Computed values

With DFT (PBEsol), we obtain for monoclinic ordered In0.5Ga1.5O3 [Cm] ((010)-plane biaxial strain: +2%) a volume of 11.8 Å³/atom.

Calculations on Sn3Sb2 [Pn-3m] with DFT (LDA) (remark: doubtful: the k-mesh, or the interpolation on it, may be too coarse) yield a density of states within about 0.2 eV of the Fermi level of 0.293 states/eV per atom.

In the lab, TaBiBa2O6 (R-3) shows a band gap of 3.2 eV (film, 40 nm, optical absorption). Calculations on rhombohedral double perovskite TaBiBa2O6 ((0001) plane strained biaxially by +1.6%, remaining dimensions unchanged) with DFT (r2SCAN) yield a calculated smallest direct gap of 2.963 eV.

Calculations on a free-standing 2D crystal of hafnium dioxide (HfO2) with DFT (PBE) yield a mean electron effective mass of 1.47 m_e.

Calculations on Pb4C3Ge [Amm2] with DFT (r2SCAN) yield a density of 8.872 g/cm³, a mean distance to the nearest neighbour of 2.367 Å, a lattice constant a of 3.877 Å, a lattice constant b of 7.981 Å, a lattice constant c of 11.34 Å and a mean distance from the Pb site to its first shell of neighbours of 2.372 Å.

With DFT (PBEsol), we obtain for orthorhombic Mg4H7F [Amm2] (uniaxial strain ε = -0.5% along [010]) (remark: without LO-TO splitting) a highest zone-center phonon frequency of 1478 cm-1.

In the lab, SiO2 (P42/mnm) at ambient pressure shows an optical gap of 8.75 eV (single crystal, 290 K, optical absorption threshold). Calculations on alpha-quartz silicon dioxide [P3_121] (pressurized to 10 GPa) with DFT (PBE) yield a calculated smallest direct gap of 6.413 eV.

With DFT (r2SCAN), we obtain for hexagonal TiBaTe3 [P6_3/mmc] ((0001)-plane biaxial strain: -2%) a lattice constant a of 7.534 Å, a lattice constant c of 6.452 Å, a density of 5.947 g/cm³, a mean distance to the nearest neighbour of 2.968 Å, a shortest distance from Te to its first shell of neighbours of 2.768 Å and a longest distance from Te to its first shell of neighbours of 2.768 Å.

With PET-OMAD-S (machine-learned potential), we obtain for a free-standing 2D crystal of gallium monosulfide (GaS) (at the lattice parameters of GaSe) (remark: without LO-TO splitting) a highest zone-center phonon frequency of 326 cm-1.

Calculations on CdZnSSe [Pmm2] (+3.6% uniaxial strain along [010]) with DFT (PBEsol) yield a mean electron effective mass of 0.10 m_e.

Calculations on hexagonal InGaO3 [P6_3/mmc] with DFT (PBE) (remark: without LO-TO splitting) yield a highest zone-center phonon frequency of 626 cm-1.

Calculations on SrCu2As2 [P-3m1] with DFT (LDA) yield a formation energy of -0.38 eV/atom.

Calculations on cubic Sn4Cu3CaO12 [Im-3] (at the lattice parameters of CaCu3Ru4O12) with DFT (PBE) yield a largest spin moment on one atom of 0.593 μB.

With DFT (PBE), we obtain for orthorhombic NiCoGe2 [Pmc2_1] ((100)-plane biaxial strain: -0.75%) a volume of 13.4 Å³/atom.

With MACE-MPA-0 (machine-learned potential), we obtain for rhombohedral ZrSi4Ge5 [R3m] (remark: without LO-TO splitting) a highest zone-center phonon frequency of 415 cm-1.

With WC, we obtain for hexagonal NiRu3 [P-6m2] a formation energy of 0.07 eV/atom.

As measured, HgTe (F-43m) has a shear modulus of 14.7 GPa, a Young's modulus of 39.4 GPa (290 K, Hill average from single-crystal stiffnesses), a C11 of 54.1 GPa (300 K), a C12 of 36.6 GPa (zinc blende, 300 K), a C44 of 20.4 GPa (single crystal, 290 K) and a Poisson's ratio of 0.344 (isotropic average of measured elastic constants). With SevenNet-0 (machine-learned potential), we obtain for cubic mercuric telluride (HgTe) [F-43m] a shear modulus (Hill average) of 8.54 GPa, a Young's modulus (Hill average) of 23.56 GPa, an elastic constant C11 of 39.10 GPa, an elastic constant C12 of 29.45 GPa, an elastic constant C44 of 12.51 GPa and a Poisson's ratio (Hill average) of 0.380.

Calculations on rhombohedral SnAlZr3Hf3 [R-3] with LAK (remark: doubtful: it includes the strain energy of another functional's geometry) yield a formation energy of -0.17 eV/atom.

Calculations on tetragonal Ga5Li2 [P4/mbm] with DFT (r2SCAN) yield a calculated band gap of 0.00 eV.

Calculations on cubic Ca2SbPO6 [Fm-3m] (pressurized to 12 GPa) with MACE-MPA-0 (machine-learned potential) (remark: without LO-TO splitting) yield a highest zone-center phonon frequency of 880 cm-1.

Calculations on monoclinic ordered PbS0.25Se0.25Te0.5 [Pm] with rSCAN (remark: doubtful: it includes the strain energy of another functional's geometry) yield a formation energy of -0.54 eV/atom.

With DFT (r2SCAN), we obtain for cubic aluminium nitride (AlN) [Fm-3m] ((110) plane strained biaxially by -4.5%, remaining dimensions unchanged) a lowest optical phonon at the zone centre (negative if imaginary) of 532.5 cm⁻¹.

Calculations on a free-standing 2D crystal of stannous oxide (SnO) with DFT (LDA) yield an electron affinity of 2.74 eV.

With PET-OMAD-S (machine-learned potential), we obtain for orthorhombic Ca2Sr2As2O [Cmm2] ((100)-plane biaxial strain: -1%) an energy relative to the unstrained cell of 1.762 meV/atom and a mean in-plane stress, positive in tension of -1.172 GPa.

Calculations on monoclinic RuHfSr2O6 [C2/m] ((100)-plane biaxial strain: +1%) with DFT (PBEsol) yield a density of states within about 0.2 eV of the Fermi level of 0.272 states/eV per atom, a spin polarisation near the Fermi level of -94.06 %, a largest spin moment on one atom of 1.384 μB, an energy relative to the unstrained cell of 3.008 meV/atom and a mean in-plane stress, positive in tension of 4.035 GPa.

Experiment gives HfTiO4 (orthorhombic, Pbcn) an optical gap of 3.42 eV (film, as deposited, indirect allowed transition, XPS Hf:Ti 0.48:0.52, optical absorption). Calculations on HfTiO4 [Pc] with hybrid DFT (HSE06) yield a calculated band gap of 4.83 eV.

With DFT (PBE), we obtain for orthorhombic Sn2InHfBa [Cmmm] a formation energy of -0.23 eV/atom.

With optB88-vdW, we obtain for rhombohedral SnPbSb2 [R3m] a density of states within about 0.2 eV of the Fermi level of 0.524 states/eV per atom and a mean Fermi velocity of 9.285 10⁵ m/s.

Calculations on ZrZn3 [I4/mmm] (on the lattice of ZrAl3) with DFT (r2SCAN) yield a calculated band gap of 0.00 eV.

Experimentally, InP (F-43m) has a volume of 25.41 Å³/atom (diffraction). Calculations on B1 indium(III) phosphide with CHGNet 0.3.0 (machine-learned potential) yield a volume of 21.2 Å³/atom.

Calculations on Ni3Sn2Bi2 [Cm] with MACE-MPA-0 (machine-learned potential) yield a shear modulus (Hill average) of 32.78 GPa, a Young's modulus (Hill average) of 86.38 GPa, a Poisson's ratio (Hill average) of 0.317, a longitudinal speed of sound in a polycrystal of 3.516 km/s, a transverse speed of sound in a polycrystal of 1.819 km/s and an elastic Debye temperature of 223.7 K.

With GLLB-SC, we obtain for cubic double perovskite BiBa2SbO6 ((001)-plane biaxial strain: +2.4%) a hole mass (harmonic mean over directions) of 0.639 m_e.